DFT results

At the DFT (r2SCAN) level, Cu₂AuPt₂ (C2/m) shows a volume of 14 Å³/atom. According to DD-RSH-CAM, TiGeO₄ (I4̄m2) has a calculated band gap of 5.4 eV. At the DFT (r2SCAN) level, Al₅Si (P6̄2m) shows a phonon-limited resistivity at 300 K of 5 μΩ cm. At the HSE06+D3(BJ) level, InSbS₃ (Cmc2₁) shows a calculated band gap of 1.0 eV. According to r2SCAN+rVV10, Ir₃Ru₂NiSc₆ (C2/m) has a density of states within about 0.4 eV of the Fermi level of 0.321 states/eV per atom and an energy of mixing from Sc2RuIr and Sc2NiIr in the P4/mmm structure of -22.78 meV/atom. According to DFT (r2SCAN), In3Al4P4As3 (R3m) (at 2 GPa) has a volume of 23 Å³/atom. According to MACE-MPA-0 (machine-learned potential), Sc2VC2 (C2/c) has a shear modulus (Hill average) of 82.85 GPa, a Young's modulus (Hill average) of 206.5 GPa, a Poisson's ratio (Hill average) of 0.246, a longitudinal speed of sound in a polycrystal of 7.800 km/s, a transverse speed of sound in a polycrystal of 4.527 km/s and an elastic Debye temperature of 627.4 K. According to DFT (r2SCAN), Ga₄Au₃Ag₃Ca₂ (Imm2) has a mean distance from Au to its 8 nearest neighbours of 2.813 Å. At the hybrid DFT (HSE06) level, CdI2-type GeI₂ (+1.5% biaxial strain parallel to (0001)) shows a calculated band gap of 2.5 eV. Experimentally, unstrained GeI2 (P-3m1) has a band gap of 2.59 eV (optical measurement). According to SCAN, AlNaSe₂ (R3̄m) has a hole mass (harmonic mean over directions) of 0.551 m_e. According to hybrid DFT (HSE06), Ta4CoSi (I422) (remark: without LO-TO splitting) has a highest zone-center phonon frequency of 435 cm-1. At the OFR2 level, TiZr2Mo (Fm-3m) shows a density of states within about 0.2 eV of the Fermi level of 1.933 states/eV per atom and a mean Fermi velocity of 3.331 10⁵ m/s. According to DFT (PBEsol), LiLaSTe (R3̄m) (+0.75% biaxial strain parallel to (101̄0)) has a volume of 27 Å³/atom. According to rVV10, SiGeCl₄ (Pmn2₁) (+2% biaxial strain parallel to (100)) (remark: without LO-TO splitting) has a highest zone-center phonon frequency of 570 cm-1. According to DFT (r2SCAN), AuAg3In2 (Pm) has a density of states within about 0.2 eV of the Fermi level of 0.240 states/eV per atom, a Drude plasma energy (mean over directions) of 6.643 eV and a resistivity times mean free path, ρλ (mean over directions) of 13.26 10⁻¹⁶ Ω m². At the DFT (PBEsol) level, TlRbKI₃ (C2/c) shows a bulk modulus of 13 GPa.